Computed values

We ran r2SCAN on L12 ScAl3 and found that its mean atomic volume is 17.1 A^3/atom.
When NaAsS2 (No. 14) is calculated with revPBE+D3, the formation enthalpy is -0.67 eV/atom.
When D03 Fe3Si is calculated with LDA, the modulus of elasticity in shear (isotropic) is 117 GPa, the polycrystalline Young's modulus E is 307 GPa, the Poisson coefficient ν in the isotropic approximation is 0.311, the C11 is 356 GPa, the C12 is 228 GPa and the C13 is 228 GPa. Experimentally, it has a shear modulus of 88 GPa (experimental value quoted from Rausch and Kayser), a Young's modulus of 228 GPa (experimental value quoted from Rausch and Kayser), a C11 of 232 GPa (single crystal, 293 K, ultrasonic) and a C12 of 156 GPa (single crystal, 293 K, ultrasonic).
We ran r2SCAN+rVV10 on zinc-blende ZnSe (No. 216) and found that its modulus of elasticity in shear (isotropic) is 29.8 GPa, its polycrystalline Young's modulus E is 78.0 GPa, its Poisson coefficient ν in the isotropic approximation is 0.309, its C11 is 92.2 GPa, its C12 is 55.8 GPa and its C13 is 55.8 GPa. As measured, it has a shear modulus of 28.9 GPa (polycrystal, ultrasonic pulse-echo overlap), a Young's modulus of 70.3 GPa (polycrystal, CVD material), a Poisson's ratio of 0.28 (zinc blende), a C11 of 85.9 GPa (zinc blende) and a C12 of 48.8 GPa (298 K).
We ran vdW-DF3-opt2 on ilmenite CoTiO3 and found that its formation enthalpy is -2.27 eV/atom. Measurements on it find a formation enthalpy of -1207.5 kJ/mol, or -2.503 eV/atom (trigonal, 298 K).
When K3SmGa3B12S12I (No. 182) is calculated with HSE06, corrected for spin-orbit coupling, the formation enthalpy is -0.91 eV/atom.
We ran optB88-vdW on columbite NiNb2O6 and found that its a-axis lattice constant is 14.039 Å, its lattice parameter b is 5.714 Å and its c lattice constant is 5.047 Å. When it is measured, a = 14.022, b = 5.675, c = 5.015 Å (diffraction, on the paper's own axes).
We ran r2SCAN on FeAl2O4 (Fd-3m) and found that its cohesion energy is 6.04 eV/atom.
We ran rev-vdW-DF2 on alpha-Sb5O7I and found that its formation enthalpy is -1.29 eV/atom.
When chiolite Na5Al3F14 is calculated with RPBE, the a-axis lattice constant is 7.295 Å and the c lattice constant is 10.803 Å. When Na5Al3F14 (P4/mnc) is measured, a = 7, c = 10.39 Å (chiolite, powder, 298 K, X-ray diffraction).
When Li2GeO3 (Cmc21) is calculated with r2SCAN, the C33 is 140 GPa, the C44 is 56.0 GPa and the C66 is 37.9 GPa.
We ran PBE0 on orthorhombic LaGaO3 and found that its a-axis lattice constant is 5.507 Å, its lattice parameter b is 7.782 Å and its c lattice constant is 5.505 Å. In experiments on it, a = 3.89 Å (perovskite, on the paper's own axes).
We ran PBE+D3 on C15 HfZn2 (Fd-3m) and found that its mean atomic volume is 15.9 A^3/atom. Measurements on HfZn2 (Fd-3m) find a volume of 16.34 Å³/atom (diffraction).
When ScF3 (No. 221) is calculated with r2SCAN (remark: of the electrons alone, at long wavelengths), the n is 1.46 and the refractive index anisotropy (Δn) is 0.000. Experimentally, it has a refractive index of 1.401 (at 589 nm, only one index listed).
We ran PBEsol on Zn3In2S6 (P3m1) and found that its theoretical direct gap Eg^dir is 0.12 eV. Measurements on it find a band gap of 2.8 eV (optical absorption).
When YFe3 (No. 166) is calculated with PBE, the mean atomic volume is 15.1 A^3/atom.
When Ta4AlC3 MAX phase is calculated with SCAN, the K0 is 251 GPa. Experiment gives it a bulk modulus of 260 GPa.
When CePO4 (P21/c) is calculated with RPBE, the modulus of elasticity in shear (isotropic) is 39.3 GPa, the polycrystalline Young's modulus E is 102 GPa, the Poisson coefficient ν in the isotropic approximation is 0.301, the C11 is 203 GPa, the C12 is 67.2 GPa and the C13 is 66.9 GPa. Experimentally, it has a shear modulus of 58 GPa (polycrystal) and a Young's modulus of 150 GPa (polycrystal).
When BiO(IO3) (No. 29) is calculated with HSE06, the a-axis lattice constant is 5.663 Å, the lattice parameter b is 11.152 Å and the c lattice constant is 5.748 Å. When it is measured, a = 5.658, b = 11.039, c = 5.748 Å (296 K, diffraction, on the paper's own axes).
When Ag2GeS3 (No. 36) is calculated with PBE, the formation enthalpy is -0.23 eV/atom. Experiment gives Ag2GeS3 (Cmc21) a formation enthalpy of -198 kJ/mol (298 K, EMF).
When β-GaS is calculated with HSEsol, the theoretical direct gap Eg^dir is 2.94 eV. As measured, it has a smallest direct gap of 2.92 eV (modulated reflectance at room temperature).
When AgI (No. 216) is calculated with r2SCAN+rVV10 (remark: of the electrons alone, at long wavelengths), the n is 2.18 and the refractive index anisotropy (Δn) is 0.000. Experiment gives it a refractive index of 2.22 (sphalerite, at 589 nm). Experiment gives AgI (iodyrite, P63mc) a size of the birefringence of 0.01 (single crystal, at 589 nm).
When eitelite Na2Mg(CO3)2 is calculated with r2SCAN+D3, the K0 is 81 GPa. When Na2Mg(CO3)2 (R-3) is measured, the bulk modulus is 68.6 GPa (single crystal, synchrotron single-crystal XRD in a diamond-anvil cell).
We ran QSGW on defect chalcopyrite ZnGa2S4 (No. 82) (on the r2SCAN structure) and found that its theoretical direct gap Eg^dir is 4.51 eV.